Calculated properties

VMoN2 [P-6m2, No. 187] by DFT (PBEsol) (remark: without LO-TO splitting) → highest zone-center phonon 647 cm-1
wurtzite cadmium(II) telluride, +1.5% [1-100] uniaxial strain by Stillinger-Weber (force field) (remark: without LO-TO splitting) → highest zone-center phonon 169 cm-1 [experiment: unstrained CdTe (F-43m): highest zone-centre phonon = 141 cm⁻¹ (Raman scattering)]